DFT results

r²SCAN run on Pt2AuTe3 [P-3m1] (remark: metallic, and in good metals electrons carry most of the heat) finished: B/G ratio = 3.27, longitudinal sound velocity = 2.89 km/s, speed of sound (transverse waves) = 1.35 km/s, average sound speed v_avg = 1.52 km/s, Debye temperature = 157 K, amorphous limit of the lattice thermal conductivity = 0.38 W/m-K
r²SCAN run on potassium nickel selenide (K2Ni3Se4) [Fddd, orthorhombic] finished: volume = 23.4 Å³/atom
HSE run on barium cerium copper sulfide (BaCeCuS3) [Cmcm, orthorhombic] finished: calculated minimum direct band gap = 2.32 eV; vs experiment: BaCeCuS3 (orthorhombic Eu2CuS3 type, Pnma): band gap 1.8 eV (powder, 300 K, UV-vis absorption)
r²SCAN+U run on Mg(VO)4(PO4)4 [P1, triclinic] finished: volume = 11.6 Å³/atom
r²SCAN run on Mo2CoIr [Pmm2] finished: DOS at E_F = 0.78 per eV per atom
r²SCAN run on intermetallic Zn2GaAl [P4/mmm, tetragonal] finished: interband ε_2 at 0.5 eV = 83, interband ε_2 at 0.75 eV = 32, interband ε_2 at 1 eV = 26, interband ε_2 at 1.25 eV = 19, interband ε_2 at 1.5 eV = 19, interband ε_2 at 2 eV = 36
r²SCAN+rVV10 run on barium gold sulfide (Ba2AuS3) [Immm, orthorhombic] finished: average atomic basin volume of barium from Bader analysis = 26.8 Å3, average atomic basin volume of gold from Bader analysis = 25.0 Å3, average atomic basin volume of sulfur from Bader analysis = 29.2 Å3
r²SCAN+rVV10 shifted to the HSE06 gap run on NaBaAsS3 [P2_1/c, monoclinic] finished: calculated absorption threshold measured from the band-gap energy = 0.22 eV, threshold energy for direct absorption of 10 per micrometer = 3.44 eV, linear absorption coefficient (direct transitions, 589 nm) = 0.00 per μm, theoretical maximum power conversion efficiency of a 0.5 μm thick solar cell from direct absorption = 6.6 %
r²SCAN run on intermetallic Cu7Ga [Fm-3m, cubic] finished: Cu 3d PDOS at E_F (states/eV/Cu atom) = 0.090, Ga 4s PDOS at E_F (states/eV/Ga atom) = 0.066, Ga 4p PDOS at E_F (states/eV/Ga atom) = 0.42
r²SCAN+rVV10 run on cesium rubidium vanadium selenide (CsRb2VSe4) [I-42m, tetragonal] finished: energy above the hull (EAH) = 72 meV per atom, cohesive energy E_c = 3.49 eV per atom, density = 3.95 g/cm^3
r²SCAN run on intermetallic Ni3IrGa2 [P2/m, monoclinic] finished: intraband plasma frequency = 4.17 eV, rms electron group velocity at E_F = 3.61 ×10⁵ m/s, ρ·λ = 11.3 ×10⁻¹⁶ Ω m², smallest principal plasma frequency = 3.71 eV, largest principal value of ω_p = 4.79 eV, resistivity × MFP along the best axis = 9.00 ×10⁻¹⁶ Ω m²
r²SCAN run on NiRh4Pt3 [I4/mmm] finished: Ni-projected spin moment magnitude from a calculation with spin-orbit coupling = 1.08 μB, Rh-projected spin moment magnitude from a calculation with spin-orbit coupling = 0.51 μB, Pt-projected spin moment magnitude from a calculation with spin-orbit coupling = 0.25 μB, net spin moment μ_S from a spin-orbit calculation = 3.72 μB per formula unit
HSE run on rubidium indium gallium bromide (Rb2InGaBr6) [Fm-3m, cubic] finished: calculated bandgap energy = 1.21 eV
r²SCAN run on intermetallic NiRh2 [P4/nmm, tetragonal] finished: intraband plasma frequency = 6.90 eV, rms electron group velocity at E_F = 4.49 ×10⁵ m/s, ρ·λ = 5.09 ×10⁻¹⁶ Ω m², smallest principal plasma frequency = 5.70 eV, largest principal value of ω_p = 7.43 eV, resistivity × MFP along the best axis = 4.31 ×10⁻¹⁶ Ω m²
r²SCAN run on Ca2SnSbO6 [P2_1/m, monoclinic] finished: DOS at E_F = 0.093 per eV per atom
r²SCAN+rVV10 run on lithium thallium indium chloride (Li2TlInCl6) [R-3, rhombohedral] finished: ΔH_f = -1.67 eV per atom